{"compound": "Zn3K6O", "space_group": "C2/m", "system": "at the lattice parameters of K6Hg3O", "method": "HSE06", "average DOS within approximately ±0.2 eV of the Fermi level [states/eV per atom]": 0.364}
{"compound": "SbGa3N3As", "space_group": "P3m1", "method": "r2SCAN", "lowest optical phonon frequency at Γ (imaginary shown as negative) [1/cm]": 15.99}
{"compound": "BiNiBaO6", "space_group": "P312", "system": "at the lattice parameters of BaPtBiO6", "method": "r2SCAN", "average nearest-neighbor distance [Å]": 2.013, "mean Ni-site bond distance (CN = 6) [Å]": 1.888}
{"compound": "VAlSr2O6", "space_group": "Fm-3m", "method": "PBEsol", "remark": "doubtful", "directionally averaged lattice thermal conductivity κ_L at 300 K [W/mK]": 8.143, "directionally averaged lattice thermal conductivity at 300 K without isotope scattering [W/mK]": 8.157}
{"compound": "Zn4CdS3Te2", "space_group": "Imm2", "method": "HSE06", "computed direct gap E_g,dir [eV]": 1.701}
{"compound": "TiZn6O8", "space_group": "Fm-3m", "system": "[111] axis strained by +1.5%, remaining dimensions unchanged", "method": "r2SCAN", "elastic strain energy [meV atom⁻¹]": 1.895, "axial stress under uniaxial loading (tensile positive) [GPa]": 3.865}
{"compound": "Al3NiPtIr", "space_group": "P4mm", "method": "AM05", "average DOS within approximately ±0.2 eV of the Fermi level [states/eV per atom]": 0.312}
{"compound": "NaTlCaS2", "space_group": "C2/m", "method": "PET-OMAD-S+D3(BJ) (machine-learned potential)", "lowest optical phonon frequency at Γ (imaginary shown as negative) [1/cm]": 38.67}
{"compound": "Ag2BaSiS4", "space_group": "I-42m", "method": "AM05", "enthalpy of formation [eV/atom]": -0.86}
{"compound": "NbTa2N3", "space_group": "P63/mmc", "method": "BEEF-vdW", "computed bandgap energy [eV]": 0.00}
{"compound": "h-BN", "space_group": "P63/mmc", "system": "+2.4% shear strain between [11-20] and [0001]", "method": "LDA", "remark": "doubtful: differences from other cells or methods may come from unequal k-meshes, smearings or other settings; without LO-TO splitting", "highest-frequency Γ mode without LO–TO splitting [1/cm]": 1378, "measured": "unstrained BN (hexagonal, P63/mmc): highest zone-centre phonon 1370 cm⁻¹ (Lorentz oscillator parameters from literature infrared data)"}
{"compound": "Zn2CdMgS4", "space_group": "I-4", "method": "rev-vdW-DF2", "enthalpy of formation [eV/atom]": -1.01}
{"compound": "YSeF", "space_group": "P4/nmm", "method": "HSE06", "computed bandgap energy [eV]": 2.09}
{"compound": "Sr3Ba3P3I2Cl", "space_group": "Cm", "method": "r2SCAN", "volume [A^3/atom]": 36.3}
{"compound": "Hf2N2Se", "space_group": "P-3m1", "method": "PET-OMat-S (machine-learned potential)", "relative energy vs. the P63/mmc polymorph [meV atom⁻¹]": 19.81}
{"compound": "LuYTa2O8", "space_group": "P2", "method": "MACE-MPA-0+D3(BJ) (machine-learned potential)", "volume [A^3/atom]": 12.1}
{"compound": "ZnS", "space_group": "P3m1", "system": "+3.6% shear strain between [0001] and [1-100]", "method": "PBEsol", "lowest optical phonon frequency at Γ (imaginary shown as negative) [1/cm]": 32.78, "mean electronic dielectric constant ε_∞": 6.070, "zero-frequency electronic refractive index (directional average)": 2.464, "measured": "unstrained ZnS (cubic): refractive index 2.368 (wavelength not clearly stated); unstrained ZnS (phase not stated): electronic permittivity 5.13 (single crystal, square of refractive index extrapolated to long wavelength, prism refraction)"}
{"compound": "Cu2ZrSTe2", "space_group": "C2/m", "method": "r2SCAN", "lattice parameter along the a axis [Å]": 19.66, "b-axis length [Å]": 4.013, "unit-cell edge length c [Å]": 7.252, "mass density [g/cm3]": 5.936, "average nearest-neighbor distance [Å]": 2.484, "conventional unit-cell parameter β [degrees]": 98.59}
{"compound": "Rb2SeBr4", "space_group": "I4/mmm", "system": "-1% biaxial strain in the (110) plane", "method": "evGW0@r2SCAN", "computed bandgap energy [eV]": 4.44}
{"compound": "In2ScYN4", "space_group": "I4/mmm", "system": "under an applied pressure of 4 GPa", "method": "HSE06", "remark": "without LO-TO splitting", "highest-frequency Γ mode without LO–TO splitting [1/cm]": 526}
{"compound": "AlNi6Zr", "space_group": "P4/mmm", "method": "PBEsol", "lowest optical phonon frequency at Γ (imaginary shown as negative) [1/cm]": 143.5}
{"compound": "Sc2PSe", "space_group": "P4/mmm", "method": "LDA", "average DOS within approximately ±0.2 eV of the Fermi level [states/eV per atom]": 0.362, "mean Fermi speed [10⁵ m/s]": 6.681, "shear modulus (VRH average) [GPa]": 68.28, "E_Hill [GPa]": 168.8, "elastic tensor component C11 [GPa]": 191.0, "elastic tensor component C12 [GPa]": 98.05}
{"compound": "C4Ge3Si3", "space_group": "Imm2", "method": "HSE06", "average DOS within approximately ±0.2 eV of the Fermi level [states/eV per atom]": 0.083}
{"compound": "scheelite-type WBaO4", "system": "+3% equibiaxial strain in (001)", "method": "DD-r2SCANH", "computed bandgap energy [eV]": 7.92}